First-principles data

Calculations on a Ni2GeSi(100) slab (Pmn2_1, #31) (film thickness 6.8 Å) with PBE yield a workfunction of 4.61 eV.
Calculations on L10 NiZn (P4/mmm, #123) (+3% biaxial strain in the (001) plane) with PBE yield a DOS within ~0.4 eV of EF of 0.430 states/eV per atom.
Calculations on Mo(Ta) (next to 6 Si, 2 Ta and 4 W) in Ta2WTiSi4 (Pmm2, #25) (1 out of 8) with PBE yield a ΔE_sub of -0.06 eV.
With MACE-MPA-0+D3(BJ) (machine-learned potential), we obtain for ScVAs2Br2 (Pm, #6) a formation energy per atom of -0.80 eV/atom.
With RPBE, we obtain for a dititanium nitride(001) slab (I4_1/amd, #141) (film thickness 8.7 Å) a DOS within ~0.2 eV of EF of 0.528 states/eV per atom.
Calculations on the (100) surface of BaAgNiP2 (I-4m2) (6.2 Å film) with PBEsol yield a DOS within ~0.2 eV of EF of 0.585 states/eV per atom.
With r2SCAN+SOC, we obtain for an atomically thin sheet of Sn3SSe5 (remark: doubtful) an electron affinity of 5.26 eV.
Calculations on neutral V(O) (site 4 of 4) in Ta3NbN4O4 (Cm, #8) (periodic cell with 36 atoms) with PBEsol yield a theoretical largest energy gap near the Fermi level of 1.546 eV and a theoretical highest occupied to lowest unoccupied eigenvalue gap of 0.130 eV.
Calculations on O(N) in WC-type niobium mononitride (1 out of 18) with MACE-MPA-0 (machine-learned potential) yield a ΔE_sub of -0.68 eV.
Experimentally, TiFe2Sn (Fm-3m) has a = 6.063 Å (powder, 295 K). Calculations on L21 TiFe2Sn with PBEsol yield a cell parameter a of 5.959 angstrom.
With rVV10, we obtain for a sheet of FeNiI4 (P21/m) (1 layer) a cleaving energy of 0.30 J/m^2.
Calculations on a TiW2(100) slab (Fmmm, #69) (film thickness 4.7 Å) with PBEsol yield an average nearest-neighbour interatomic distance of 2.549 angstrom, a geometric slab thickness excluding atomic radii of 3.087 angstrom and a closest atom–atom distance of 2.507 angstrom.
With rev-vdW-DF2, we obtain for WMoSe3Te (C2/m, #12) an effective mass of electrons of 0.54 m₀.
With rigid-ion Morse (force field), we obtain for GeSnSi2O8 (P3, #143) an atomic volume of 19.1 Å3/atom.
With PBEsol, we obtain for the (110) surface of zinc-blende CdSe (F-43m) (10.8 Å film) an average nearest-neighbour interatomic distance of 2.600 angstrom, a geometric slab thickness excluding atomic radii of 8.993 angstrom and a closest atom–atom distance of 2.575 angstrom.
Calculations on Cs2CdSeSO6 (R3m, #160) with LDA yield a ΘD (elastic) of 266.9 K.